Calculated properties

r²SCAN predicts that a (0001)-oriented surface of hexagonal vanadium disilicide (film 8.4 angstroms in thickness) (remark: doubtful) has a work function of 4.07 eV. Experiment gives VSi2 (P6422) a work function of 4.63 eV (photoemission in ultrahigh vacuum). SevenNet-l3i5 (machine-learned potential) gives FeB-type titanium monoboride a volume of 10.7 Å³ per atom. In experiments on it, the volume is 10.67 Å³/atom (diffraction). LDA predicts that neutral V_Sc (site 2 of 2) in GeSc4Te7 [P-3m1] (relative to the pure elements, supercell of 36 atoms) (remark: doubtful: it includes the strain energy of another functional's geometry) has a formation energy of 4.57 eV. r²SCAN gives the (110) surface of chalcopyrite AgGaSe2 [I-42d] (6.3 Å film) an ionization potential of 5.98 eV.